Calculated properties

LuScCu2O2Te2 (P4mm) was studied in DFT (PBEsol), where its conduction-band effective mass equals 1.52 m_0.
MoSiGe (P3212) was studied in r2SCAN meta-GGA, where its formation energy per atom equals -0.21 eV atom⁻¹.
Within DFT (PBEsol), LaNiGa (C2/m) is found to have a B_0 of 77 GPa.
Sc₂YN₃ (P3̄m1) was studied in DFT-LDA, where its density of states N(E) averaged over approximately E_F ± 0.2 eV equals 0.033 states/eV per atom.
beta-ZrSi (Cmcm) (+1.2% uniaxial strain along [010]) was studied in PET-OMat-S (machine-learned potential), where its E(ε) − E(0) equals 2.245 meV/atom and its axial stress under uniaxial loading (tensile positive) equals 3.358 GPa.
MoN (molybdenum mononitride) (P6₃/mmc) ((112̄0) biaxial strain, ε = +2.4%) was studied in r2SCAN meta-GGA, where its atomic volume equals 10.3 Å3/atom. As measured, unstrained MoN (P63mc) has a volume of 10.01 Å³/atom (diffraction).
Within MACE-MPA-0 (machine-learned potential), WSi3C4 (Amm2) (-3% biaxial strain in the (001) plane) (remark: without LO-TO splitting) is found to have a maximum zone-center phonon frequency (no LO-TO splitting) of 746 1/cm.
Within PET-OMat-S+D3(BJ) (machine-learned potential), AcRhH₆ (R3̄m) ((0001) biaxial strain, ε = -2%) (remark: without LO-TO splitting) is found to have a maximum zone-center phonon frequency (no LO-TO splitting) of 1961 1/cm.
NbCo2Zn (Fm-3m) (+2.4% biaxial strain in the (001) plane, other dimensions held) was studied in HSE06 hybrid DFT (remark: doubtful), where its lowest Γ-point phonon frequency excluding acoustic modes (imaginary reported as negative) equals 167.3 1/cm.
BeMg₃SeTe₃ (Cm) was studied in r²SCAN+D3(BJ) (remark: doubtful: it includes the strain energy of another functional's geometry), where its formation energy per atom equals -0.93 eV atom⁻¹.
Within r2SCAN meta-GGA, Ag₄NiAu (P4/mmm) is found to have an atomic volume of 16.1 Å3/atom.
Within DFT-LDA, CaZnOS (P63mc) (-1.5% uniaxial strain along [11-20]) is found to have an E(ε) − E(0) of 1.284 meV/atom and an axial stress under uniaxial loading (tensile positive) of -1.675 GPa.
Within SevenNet-l3i5 (machine-learned potential), Cs2ZnF5 (P4/mmm) is found to have a C44 of 5.99 GPa, a ν (Hill average) of 0.305, a longitudinal wave speed c_L in a polycrystal of 2.734 km/s, a transverse sound velocity v_t of the polycrystalline aggregate of 1.448 km/s and a Debye characteristic temperature from elastic data of 170.0 K.
Within M06-SX, CaAuGe (P6̄m2) is found to have a density of states N(E) averaged over approximately E_F ± 0.2 eV of 0.181 states/eV per atom and an avg. Fermi velocity v_F of 11.29 10⁵ m/s.
Within PET-OMAD-S (machine-learned potential), InGa₂SbAs₂ (Imm2) is found to have a B_0 of 54 GPa.
Al₂NP (Pmn2₁) was studied in PBEsol+D3, where its formation energy per atom equals -0.88 eV atom⁻¹.
AlRhF6 (R-3) was studied in DFT-LDA, where its G_VRH equals 49.52 GPa, its modulus of elasticity (Hill average) equals 118.0 GPa, its maximum zone-centre phonon frequency ω_max of the modelled cell equals 659.6 1/cm, its mixing energy relative to RhF₃ and AlF₃ in the R3̄c structure equals 52.86 meV/atom, its ν (Hill average) equals 0.192 and its longitudinal wave speed c_L in a polycrystal equals 5.188 km/s.
VNi (P2₁/m) (uniaxial [010] strain of +0.8%) was studied in r2SCAN meta-GGA, where its atomic volume equals 11.7 Å3/atom.
Within r2SCAN meta-GGA, YNi₂B₂C (yttrium nickel borocarbide) (I4/mmm) ((100) biaxial strain, ε = +2.4%) is found to have a unit-cell parameter c of 10.66 Å, a ρ_calc of 6.039 g/cc, an average nearest-neighbor distance ⟨d_NN⟩ of 1.860 Å, a shortest Y–X distance (X in the first shell) of 2.489 Å, a distance from Y to its farthest first-shell neighbor of 2.489 Å and a lattice strain Δd/d_0 of the (100) planes of -2.372 %. In the lab, unstrained YNi2B2C (I4/mmm) shows c = 10.566 Å (298 K).
AgAlTe₂O₈ (C2/m) was studied in DFT (PBEsol), where its conduction-band effective mass equals 0.36 m_0.
Within rev-vdW-DF2, SrGe₂ (strontium digermanide) (R3̄m) is found to have a density of states N(E) averaged over approximately E_F ± 0.2 eV of 0.165 states/eV per atom and an avg. Fermi velocity v_F of 4.735 10⁵ m/s.
Within DFT (PBEsol), MgSiO₃ (magnesium metasilicate) (R3c) is found to have a B_0 of 231 GPa. In experiments on MgSiO3 (perovskite, Pnma), the bulk modulus is 266 GPa (300 K).
Within PET-OMat-S (machine-learned potential), Rh5Au (P4/mmm) is found to have a lowest Γ-point phonon frequency excluding acoustic modes (imaginary reported as negative) of 70.05 1/cm.
Within HSE06 hybrid DFT, PbSn₅S₆ (C2/m) is found to have a calculated electronic band gap of 0.00 eV.